Compound & Space group & Case & Method & Remark & Result & observed \\
\hline
Ir2 Ni1 & P$\bar{3}$m1, no. 164 & +2% uniaxial deformation along [11$\bar{2}$0], cell otherwise fixed & r2SCAN meta-GGA & without LO-TO splitting & highest optical phonon frequency at Γ 256 cm^-1 & - \\
Mo1 Nb1 S3 Se1 & P3m1, no. 156 & uniaxial [11$\bar{2}$0] strain of +0.75% & GFN1-xTB (tight binding) & doubtful: it relaxed to a cell whose proportions differ from the given one's by over 8% & density of states within about 0.2 eV of the Fermi energy 0.792 states/eV per atom; E$_{strained}$ − E$_{unstrained}$ 0.392 meV per atom; uniaxial normal stress (compression negative) 0.851 GPa & - \\
Nb1 S1 & P$\bar{6}$m2, no. 187 & -1% biaxial strain parallel to (10$\bar{1}$0) & r²SCAN+rVV10 & - & average volume per atom 15.3 Å³ per atom & unstrained Nb1 S1 (P-6m2): volume = 15.55 Å³/atom (diffraction) \\
Xe & P6$_{3}$/mmc, no. 194 & - & r²SCAN+D3(BJ) & without LO-TO splitting & highest optical phonon frequency at Γ 41 cm^-1 & - \\
Sn1 Te1 & Pnma, no. 62 & - & r2SCAN meta-GGA & - & highest Γ-point phonon frequency of the simulation cell 145.3 cm^-1 & - \\
KZn2BS3Cl2 & R32 & - & r2SCAN meta-GGA & without LO-TO splitting & highest optical phonon frequency at Γ 855 cm^-1 & - \\
ordered Ba$_{0.5}$Ca$_{0.5}$ZnGa & P$\bar{3}$m1, no. 164 & - & r2SCAN meta-GGA & - & calculated band-gap energy 0.00 eV & - \\
ordered Sc$_{0.25}$Ga$_{0.5}$Al$_{0.25}$N & P2/m, no. 10 & - & DFT (PBEsol) & - & G$_{VRH}$ 134.6 GPa; aggregate Young's modulus Y (VRH) 337.9 GPa; Poisson's ratio (Hill) 0.255; longitudinal wave velocity of the polycrystalline aggregate 8.427 km s⁻¹; speed of sound (shear waves, polycrystal) 4.832 km s⁻¹ & - \\
Ga1 Ni1 O3 & P6$_{3}$/mmc, no. 194 & +1% (11$\bar{2}$0) biaxial strain, out-of-plane dimension fixed & rev-vdW-DF2 & - & net magnetization 0.20 μB/atom & - \\
Al7 As1 P3 Sb3 & R3m, no. 160 & - & PET-MAD-S 1.6+D3(BJ) (machine-learned potential) & without LO-TO splitting & highest optical phonon frequency at Γ 451 cm^-1 & - \\
Be1 O1 & P4$_{2}$/mnm, no. 136 & +4.5% uniaxial deformation along [100], cell otherwise fixed & Tersoff (force field) & - & E$_{strained}$ − E$_{unstrained}$ 18.64 meV per atom; uniaxial normal stress (compression negative) 15.87 GPa & - \\
Mg4 S4 Se1 Te1 Zn2 & Cm, no. 8 & - & HSE12 & - & directional harmonic mean hole mass ⟨1/m$_{h}$*⟩⁻¹ 0.680 m_e; G$_{VRH}$ 22.17 GPa; aggregate Young's modulus Y (VRH) 59.04 GPa; highest Γ-point phonon frequency of the simulation cell 351.7 cm^-1; mixing energy relative to Mg$_{2}$ZnS$_{2}$Se and Mg$_{2}$ZnS$_{2}$Te in the Cmc21 structure 4.411 meV per atom; Poisson's ratio (Hill) 0.331 & - \\
B1 Ni1 & I4$_{1}$/amd, no. 141 & - & DFT (PBEsol) & - & phonon contribution to the basal-plane electrical resistivity at room temperature 27.49 μΩ·cm; phonon-limited electrical resistivity ρ$_{c}$ at room temperature 41.94 μΩ·cm; λ 0.473; electron MFP at room temperature 3.865 nm & B1 Ni1 (Cmcm): resistivity = 50 μΩ cm (298 K) \\
Os1 Pt2 & P$\bar{3}$m1, no. 164 & - & r2SCAN meta-GGA & - & density of states within about 0.2 eV of the Fermi energy 1.064 states/eV per atom; mean carrier speed at the Fermi energy 4.802 10⁵ m/s; unscreened plasma energy averaged over polarisation directions 7.683 eV; Drude ħω_p (ab-plane component) 8.114 eV; Drude plasma energy ħω_p along the c axis 6.739 eV; directionally averaged resistivity–mean free path product 5.093 10⁻¹⁶ Ω m² & - \\
Hf1 Ni1 P1 & P$\bar{6}$m2, no. 187 & -2.4% biaxial strain parallel to (0001) & r2SCAN meta-GGA & - & out-of-plane strain ε$_{⊥}$ for the (0001) orientation 2.146 % & - \\
As1 Te3 Y4 & Cmmm, no. 65 & - & PET-OMAD-S (machine-learned potential) & - & G$_{VRH}$ 32.24 GPa; aggregate Young's modulus Y (VRH) 83.81 GPa; Poisson's ratio (Hill) 0.300; longitudinal wave velocity of the polycrystalline aggregate 4.245 km s⁻¹; speed of sound (shear waves, polycrystal) 2.271 km s⁻¹; Θ$_{D}$ (elastic) 251.7 K & - \\
S5 Se3 Sn3 Ti1 & P3m1, no. 156 & - & DFT (PBEsol) & doubtful: it includes the strain energy of another functional's geometry & formation enthalpy -0.56 eV per atom & - \\
Ba1 Cu2 & Fd$\bar{3}$m, no. 227 & - & HSE06 hybrid DFT & - & calculated band-gap energy 0.00 eV & - \\
MgCdZnTe3 & Imm2 & - & AM05 & - & average volume per atom 32.2 Å³ per atom & - \\
AuCuInGaTe2Se2 & P1 & - & optPBE-vdW & - & mixing energy relative to AuCuInGaTe$_{4}$ and AuCuInGaSe$_{4}$ in the I$\bar{4}$ structure 6.190 meV per atom & - \\
Ba3 Mo1 S6 & C2/m, no. 12 & - & DFT (PBEsol) & - & crystal density 4.332 g/cm3; average nearest-neighbor distance ⟨d$_{NN}$⟩ 2.574 Å; unit-cell parameter a 11.87 Å; unit-cell parameter b 6.902 Å; lattice parameter c 7.601 Å; lattice angle β of the conventional cell 120.4 deg & - \\
Br1 Ca1 Cl1 H2 O2 Sr1 & Cm, no. 8 & fixed SrH$_{2}$PbO$_{2}$BrCl cell & HSE06 hybrid DFT & - & calculated band-gap energy 5.68 eV & - \\
Rb1 Rh1 Se2 & R$\bar{3}$m, no. 166 & - & MN15 & - & calculated lowest direct bandgap 3.300 eV & - \\
Ag1 Se3 Sr1 Y1 & Cmcm, no. 63 & - & DFT (PBEsol) & - & Θ$_{D}$ (elastic) 188.1 K & - \\